Simulation summary

- orthorhombic Pb5SSe2Te2 in Immm, No. 71: r2SCAN volume 31 Å³/atom
- tetragonal CuIn in P4/mmm, No. 123: HSE06 volume 17 Å³/atom
- orthorhombic PbTe in Cmcm, No. 63: r2SCAN-L volume 36 Å³/atom; vs expt.: PbTe (Fm-3m): volume 29.18 Å³/atom (diffraction)
- hexagonal AlGaZn2Zr2 in P-6m2, No. 187: r2SCAN volume 17 Å³/atom
- tetragonal LaPt8Sc4Y3 in I4/mmm, No. 139: PET-MAD-S 1.6 (machine-learned potential) volume 20 Å³/atom
- orthorhombic C2Ge3Si3 in Pmm2, No. 25: r2SCAN volume 16 Å³/atom
- monoclinic As2GaIn4N3 in C2/m, No. 12: r2SCAN volume 17 Å³/atom
- rhombohedral Au3Pt2 in R-3m, No. 166: EAM (force field) volume 17 Å³/atom
- monoclinic O7Sc2V2 in C2/m, No. 12: r2SCAN+D3(BJ) volume 13 Å³/atom
- orthorhombic Ba3Bi4Ca4S2Sr in Amm2, No. 38: HSE06 volume 36 Å³/atom
- gamma-CuI in F-43m, No. 216: SevenNet-0 (machine-learned potential) volume 28 Å³/atom; vs expt.: volume 27.74 Å³/atom (diffraction)
- CdO in I4/mcm: HSE06 volume 17 Å³/atom; vs expt.: CdO (Fm-3m): volume 12.95 Å³/atom (diffraction)
- M'-O4TaY: r2SCAN volume 12 Å³/atom; vs expt.: volume 12.22 Å³/atom (diffraction)
- orthorhombic CoNi6Pt5 in Immm, No. 71: PET-OMat-S (machine-learned potential) volume 13 Å³/atom
- rhombohedral CaGe2P2 in R-3m, No. 166: rVV10 volume 22 Å³/atom
- cubic Cu3Pt in Pm-3m, No. 221: r2SCAN volume 13 Å³/atom